First-principles data

Crystal; Space group; Case; Method; Remark; Result; expt.
NaHZnP2O7; P-1; -; PBE; doubtful; directionally averaged hole effective mass (harmonic mean) 3.726 m0; -
Ca2Hf2SiCl5; Immm; -; PET-OMat-S (machine-learned potential); -; ΔHf -1.62 eV per atom; -
WMoS4; P-6m2; -1.2% biaxial strain in the (0001) plane; PBE+D3(BJ); -; strain perpendicular to the (0001) plane 0.411 %; -
BaMg2Pb; P4/mmm; -; r2SCAN; -; "crystal density 5.048 g/cm^3; average nearest-neighbor distance 3.339 Å; unit cell dimension a 3.959 Å; lattice constant c 8.251 Å; ⟨dNN⟩ (Ba site, 14-fold coordination) 3.879 Å"; -
pyrite-type magnesium ditelluride; Pa-3; -; PBEsol+D3(BJ); -; average volume per atom 27.1 Å3/atom; volume 28.89 Å³/atom (diffraction)
zinc blende indium monophosphide; F-43m; -; PBE; -; "isotropic shear modulus μ (Hill approximation) 31.24 GPa; Young's modulus (Voigt–Reuss–Hill average) 79.75 GPa; elastic stiffness coefficient c11 86.78 GPa; elastic stiffness coefficient c12 45.76 GPa; elastic stiffness coefficient c44 41.42 GPa"; shear modulus 34.3 GPa (isotropic average of measured elastic constants), Young's modulus 89 GPa, C11 102.2 GPa (single crystal, 298 K), C12 58 GPa (zincblende), C44 46 GPa
zinc blende ZnTe; -; at 4 GPa; PBE; -; relative permittivity εr (electronic contribution, averaged over directions) 8.803; ZnTe (F-43m) at ambient pressure: electronic permittivity 7.28 (300 K)
In4Al2N5P; Cm; -; PET-OMAD-S (machine-learned potential); -; ΔHf -0.32 eV per atom; -
3R-copper indium oxide; -; +2.25% biaxial strain parallel to (11-20); PBEsol; -; lowest zone-center optical phonon frequency (negative if imaginary) 123.5 cm-1; -
ScFe3Pt3P4; Amm2; no spin; PBE; -; average volume per atom 13.4 Å3/atom; -
rutile tin(IV) oxide; P4_2/mnm; at 12 GPa; MACE-MPA-0+D3(BJ) (machine-learned potential); -; average volume per atom 11.7 Å3/atom; SnO2 (P42/mnm) at ambient pressure: volume 11.92 Å³/atom (diffraction)
NbTi3Si8; Pmm2; -1% uniaxial strain parallel to [100]; PBEsol; -; "maximum distance from Si to its first-shell neighbors 3.107 Å; avg. transverse strain εT 0.286 %"; -
KMgNiO6I; P312; -; mBJ; -; electron effective mass m* 1.34 m0; -
BaPbZr2O6; P4/mmm; +1% biaxial strain parallel to (001); PET-OMAD-S (machine-learned potential); -; "E_strain 3.008 meV per atom; mean in-plane stress (negative in compression) 3.275 GPa"; -
ordered Sn0.3Ge0.7; R3m; -; GFN1-xTB (tight binding); -; "elastic stiffness coefficient c44 19.43 GPa; Poisson's ratio (Voigt–Reuss–Hill average) 0.353; empirical Vickers hardness estimate 2.990 GPa; polycrystalline longitudinal elastic wave velocity vl 4.028 km s⁻¹; shear sound speed (polycrystalline) 1.920 km s⁻¹; Debye temperature (elastic) 215.1 K"; -
cubic CsPbCl3; Pm-3m; -; PBE+D3; -; computed Eg 1.86 eV; -
RuCo2NiSi8; Cmmm; biaxially strained by +2% in the (001) plane, cell otherwise fixed; PBE; -; computed Eg 0.00 eV; -
RbMg2AsSe; I-4m2; -0.5% biaxial strain parallel to (001); HSE06; -; computed lowest direct band-gap energy E_dir 1.476 eV; -
In3Ag5O4; Cm; -; MACE-MPA-0 (machine-learned potential); doubtful: it relaxed to a cell whose proportions differ from the given one's by over 8%; lowest zone-center optical phonon frequency (negative if imaginary) -35.06 cm-1; -
Pd3Cd3Bi2; Pm; -; revTPSS; -; D(EF) 0.438 states/eV per atom; -
MgZn2O3; P3m1; biaxially strained by -4.5% in the (10-10) plane, cell otherwise fixed; PBE; -; "average nearest-neighbor distance 1.936 Å; minimum first-shell coordination distance d_min of Zn 1.939 Å; maximum distance from Zn to its first-shell neighbors 1.971 Å"; -
SnGe2SiO8; Pmmm; -; rigid-ion Morse (force field); -; lowest zone-center optical phonon frequency (negative if imaginary) 51.19 cm-1; -
Sb2SeTe2; -; sheet; PBE; without LO-TO splitting; top zone-centre optical mode 181 cm-1; -
PdNi3GeSi3; Pm; -; PBEsol; -; "unit cell dimension a 5.301 Å; b lattice parameter 3.371 Å; lattice constant c 5.758 Å; crystal density 7.091 g/cm^3; average nearest-neighbor distance 2.318 Å; β (conventional cell) 90.30 °"; -
In3GaSe3S; -; nanosheet, in-plane εxx = εyy = +1.5%; PBEsol; -; "average nearest-neighbor distance 2.533 Å; thickness excluding van der Waals radii 5.172 Å; minimum first-shell coordination distance d_min of Se 2.515 Å; maximum distance from Se to its first-shell neighbors 2.695 Å"; -
CoPt; Pm-3m; on the lattice of CoFe; EAM (force field); without LO-TO splitting; top zone-centre optical mode 267 cm-1; -
cubic perovskite lead hafnium oxide; -; -; RPBE; -; electron effective mass m* 0.27 m0; -
GdPt2; Fd-3m; -; r2SCAN; -; total magnetic moment per atom 0.00 μB per atom; net moment 2.33 μB/atom (roughly, by magnetic measurements)
Sr3Bi2O8; R-3m; -; PBEsol; -; average volume per atom 16.7 Å3/atom; -
TiSi2-type RuAl2; -; +2% uniaxial strain parallel to [100]; MS2; -; computed lowest direct band-gap energy E_dir 1.216 eV; -
PtSeTe; P3m1; -; rSCAN; -; "electronic DOS in a window of about ±0.2 eV centered on the Fermi energy 0.303 states/eV per atom; mean magnitude of the group velocity on the Fermi surface 5.458 10⁵ m/s"; -
HfWSi4; C2/m; -; WC; -; electronic DOS in a window of about ±0.2 eV centered on the Fermi energy 0.290 states/eV per atom; -